Within HSE06+D3, CaFeSi2O6 hedenbergite is found to have a site-resolved spin magnetic moment of Fe of 3.47 Bohr magnetons.
Within r2SCAN+U, orthorhombic YFeO3 (Pnma) is found to have a site-resolved spin magnetic moment of Fe of 3.94 Bohr magnetons.
epsilon-FeSi (P213) was studied in DFT-PBEsol, where its site-resolved spin magnetic moment of Fe equals 0.00 Bohr magnetons.
Within optB86b-vdW, L12 Fe3Pt is found to have a site-resolved spin magnetic moment of Fe of 2.71 Bohr magnetons and a site-resolved spin magnetic moment of Pt of 0.40 Bohr magnetons. In the lab, it shows an ordered moment of 2.7 μB (ordered fcc, for Fe) and an ordered moment of 0.5 μB (ordered fcc, for Pt).
Fe2GeO4 (Fd-3m) was studied in PBE0, where its site-resolved spin magnetic moment of Fe equals 3.49 Bohr magnetons. In the lab, Fe2GeO4 (Fd-3m) shows an ordered moment of 4.05 μB (for Fe, 1.8 K, neutron powder diffraction).
Within vdW-DF2, elpasolite cesium sodium iron chloride is found to have a site-resolved spin magnetic moment of Fe of 3.84 Bohr magnetons. Experimentally, it has an ordered moment of 3.4 μB (for Fe, 1.5 K, neutron powder diffraction).
ferberite (iron tungstate) (P2/c) was studied in vdW-DF3-opt2, where its site-resolved spin magnetic moment of Fe equals 3.26 Bohr magnetons. When it is measured, the ordered moment is 4.75 μB (for Fe, at 30 K, by neutron diffraction, on a powder).
Within r2SCAN+D3, Fe2As (diiron arsenide) (P4/nmm) is found to have a site-resolved spin magnetic moment of Fe of 2.90 Bohr magnetons. Experimentally, it has an ordered moment of 1.28 μB (for Fe, neutron diffraction).